SrLaAg2Ge2 in P-3m1, trigonal by r²SCAN+SOC => density of states within about 0.2 eV of the Fermi level 0.557 states/eV per atom
Sc3W2Se in Immm by DFT (r2SCAN) (remark: without LO-TO splitting) => highest zone-center phonon 375 cm⁻¹
RhCu2In in I-4m2 by MACE-MPA-0 (machine-learned potential) => lowest optical phonon at the zone centre (negative if imaginary) 117.0 cm⁻¹
Ga2BAs3 in I-4m2, +3% biaxial strain in the (001) plane, other dimensions held by DFT (PBEsol) => computed band gap 0.36 eV
Ti3Cu2 in I4/mmm by EAM (force field) => elastic constant C44 74.05 GPa, Poisson's ratio (Hill average) 0.354, longitudinal speed of sound in a polycrystal 5.126 km/s, transverse speed of sound in a polycrystal 2.437 km/s, elastic Debye temperature 327.8 K; vs expt.: Cu0.4Ti0.6 (alloy, amorphous): Debye temperature = 306 K (calorimetric, melt-spun ribbon, from low-temperature T^3 term, pulse calorimetry)
spinel Ni2GeO4 by vdW-DF2 => volume 11.0 Å³ per atom
Hf4SnPbAs6 in I-42m by rMS-RPBEl => formation energy -0.55 eV per atom
NbW2C2N in Amm2, orthorhombic by HISS => bulk modulus 418 GPa
ordered SiTe1.5S0.5 in Cm, monoclinic by r²SCAN+D3(BJ) => density 3.945 g/cm³, mean distance to the nearest neighbour 2.335 Å, lattice constant a 11.76 Å, lattice constant b 6.165 Å, lattice constant c 6.461 Å, β of the conventional cell 122.1 °
KAlO2 in P4_12_12, tetragonal by r²SCAN+D3(BJ)-ATM => volume 14.5 Å³ per atom; vs expt.: KAlO2 (Pbca): volume = 14.35 Å³/atom (diffraction)
HfTi2AlB in P4/mmm, tetragonal, with the lattice vectors of HfTi2InB by hybrid DFT (HSE06) (remark: without LO-TO splitting) => highest zone-center phonon 697 cm⁻¹
ordered Ga0.5Al0.5Sb in C2/m, monoclinic by SCAN (remark: doubtful: it includes the strain energy of another functional's geometry) => formation energy -0.07 eV per atom
La2Ag2O5 in C2/m, monoclinic by SevenNet-l3i5 (machine-learned potential) => bulk modulus 91 GPa
MnCr2S4 in P-1 by PBEsol+SOC => largest spin moment on one atom 3.738 μB, largest orbital moment on one atom, in size 0.018 μB; vs expt.: MnCr2S4 (Fd-3m): ordered moment = 4.7 μB (powder, for Mn, 4.2 K, neutron diffraction)
LaAs2P in Pm, monoclinic by PET-OMat-S (machine-learned potential) => formation energy -0.78 eV per atom
Y2RuNiZn in Imm2, orthorhombic by DFT (r2SCAN) => lattice constant a 4.113 Å, lattice constant b 8.261 Å, lattice constant c 5.614 Å, density 7.016 g/cm³, mean distance to the nearest neighbour 2.640 Å, shortest distance from Zn to its first shell of neighbours 2.536 Å
Pd2In3 in P-3m1, trigonal by r²SCAN+D3(BJ) => volume 19.6 Å³ per atom
ordered Ga0.6Al0.4N in Imm2, orthorhombic by DFT (PBEsol) => mean electronic relative permittivity 5.350, long-wavelength refractive index (mean over directions) 2.313
ScGaO3 in R-3c, rhombohedral by WC => electron effective mass 1.38 electron masses
Rb2SeBr4 in I4/mmm, tetragonal, (110) in-plane biaxial strain of +2%, no out-of-plane cell relaxation by DFT (r2SCAN) => energy relative to the unstrained cell 2.187 meV/atom, mean in-plane stress, positive in tension 0.431 GPa
CaPtIn5 in P4/mmm, tetragonal by DFT (r2SCAN) => resistivity from phonons at 300 K (in the basal plane) 13.46 μΩ cm, resistivity from phonons at 300 K (along c) 17.05 μΩ cm, electron-phonon coupling constant λ 0.385, electrons' mean free path at 300 K 11.60 nm
TaNb6Zn in Pm-3, cubic by hybrid DFT (HSE06) => volume 17.6 Å³ per atom
LuScB2O6 in R-3, rhombohedral, uniaxial strain ε = -1% along [0001] by CAM-B3LYP (remark: without LO-TO splitting) => highest zone-center phonon 1267 cm⁻¹
HfSi2GeO8 in Cmm2, orthorhombic by DFT (PBEsol) => bulk modulus 248 GPa